Simulation summary

At the r2SCAN level, intermetallic TaNiPt (space group I4mm) shows a V/N of 14.6 Å^3/atom.
At the r2SCAN+rVV10 level, F4Ga2O10S3 (space group Cm) shows a calculated minimum direct energy gap of 5.00 eV.
According to r2SCAN, Zr3Rh (space group I-42m) has a magnetic moment of 0.07 Bohr magnetons per atom.
According to r2SCAN+U, lithium cobalt titanium oxide (Li2CoTiO4) (space group P2/m) has a maximum atomic magnetic moment μ_max of 2.58 μB, a magnetization of 0.00 T and an E(lowest non-FM order) − E(FM) of -3 meV per magnetic atom.
According to PBE, iron tantalum oxide (FeTa3O2) (space group Cmcm) (no spin) has a V/N of 12.4 Å^3/atom.
According to HSEsol, Br4I2LiNb (space group C2) has a V/N of 32.5 Å^3/atom.
At the PBE level, cesium silver chloride (CsAgCl2) (space group Fddd) shows a V/N of 34.6 Å^3/atom. Experimentally, CsAgCl2 (Cmcm) has a volume of 29.84 Å³/atom (diffraction).
At the r2SCAN level, intermetallic Y2Co15Cu2 (space group R-3m) shows an enthalpy of formation of -0.05 eV atom⁻¹.
According to r2SCAN, thorium iron phosphide (ThFe2P2) (space group I4/mmm) has a density of 8.79 g/cm³, a ΔE vs. competing phases of 40 meV per atom, an atomization energy per atom of 5.27 eV atom⁻¹ and a density of states at the Fermi level of 0.40 per eV per atom.
According to HSE06, cadmium palladium fluoride (CdPdF6) (space group R-3) has a calculated band-gap energy of 4.13 eV.
According to PBE, potassium sodium chromium fluoride (KNaCr2F6) (space group P21) has a maximum atomic magnetic moment μ_max of 3.03 μB, a magnetization of 0.63 T and an E(lowest non-FM order) − E(FM) of 2 meV per magnetic atom.
According to r2SCAN, molybdenum nickel boride (MoNiB) (space group Pnma) has a magnetic moment of 0.00 Bohr magnetons per atom.
According to r2SCAN+rVV10, collinsite (Ca2Mg(PO4)2·2H2O) has a calculated band-gap energy of 6.37 eV.
According to r2SCAN+rVV10, mercury thorium selenide (HgThSe2) (space group R-3m) has an enthalpy of formation of -1.34 eV atom⁻¹.
At the r2SCAN level, intermetallic ZrW2 (space group P63/mmc) (no spin) shows an enthalpy of formation of -0.10 eV atom⁻¹.
According to HSE06, YRhTe (space group F-43m) has a calculated minimum direct energy gap of 0.96 eV.
At the r2SCAN level, barium bismuth fluoride (Ba2Bi3F13) (space group I4mm) shows a V/N of 14.9 Å^3/atom.
According to r2SCAN+rVV10, FeH3O3 (space group P63) has a magnetic moment of 0.00 Bohr magnetons per atom.
At the r2SCAN+U+rVV10 level, iron molybdenum chloride (FeMoCl6) (space group P-31c) shows a density of 3.18 g/cm³ and a ΔE vs. competing phases of -4 meV per atom.
According to r2SCAN+U, NiFe5O8 (space group R-3m) has a magnetic moment of 0.57 Bohr magnetons per atom.
According to HSE06, calcium copper phosphide (CaCuP) (space group P63/mmc) has a calculated minimum direct energy gap of 1.38 eV.
At the r2SCAN+rVV10 level, B2BeNa2O5 (space group C2/c) shows a compression modulus of 69 GPa.
According to r2SCAN+U, Ba2HfMoO6 (space group I4/mmm) has a maximum atomic magnetic moment μ_max of 1.08 μB, a magnetization of 0.00 T and an E(lowest non-FM order) − E(FM) of -43.6 meV per magnetic atom.
At the HSE06 level, sodium iridium sulfide (NaIrS2) (space group R-3m) shows a calculated band-gap energy of 2.17 eV.
According to r2SCAN, alpha-IrV has a density of 14.86 g/cm³, an atomization energy per atom of 6.50 eV atom⁻¹ and a density of states at the Fermi level of 0.403 per eV per atom.
According to r2SCAN, intermetallic RhAuBi4 (space group Cm) has an enthalpy of formation of -0.06 eV atom⁻¹.
At the evGW0 from PBE level, Tl2HgTiSe4 (space group I-42m) shows an Eg^dir (evGW₀) of 1.88 eV.
At the r2SCAN+rVV10 level, rubidium potassium gold antimonide (RbKAuSb) (space group Pmmn) shows an enthalpy of formation of -0.57 eV atom⁻¹.
At the r2SCAN level, intermetallic TlPb2Bi (space group I-4m2) shows an enthalpy of formation of 0.01 eV atom⁻¹.
According to r2SCAN, iron vanadium oxide (FeVO4) (space group P3121) has a magnetic moment of 0.00 Bohr magnetons per atom.
According to HSEsol, KSnP (space group P3m1) has a V/N of 28.9 Å^3/atom.
According to r2SCAN+U+rVV10, rubidium manganese chloride (RbMnCl4) (space group Amm2) has a V/N of 28.2 Å^3/atom.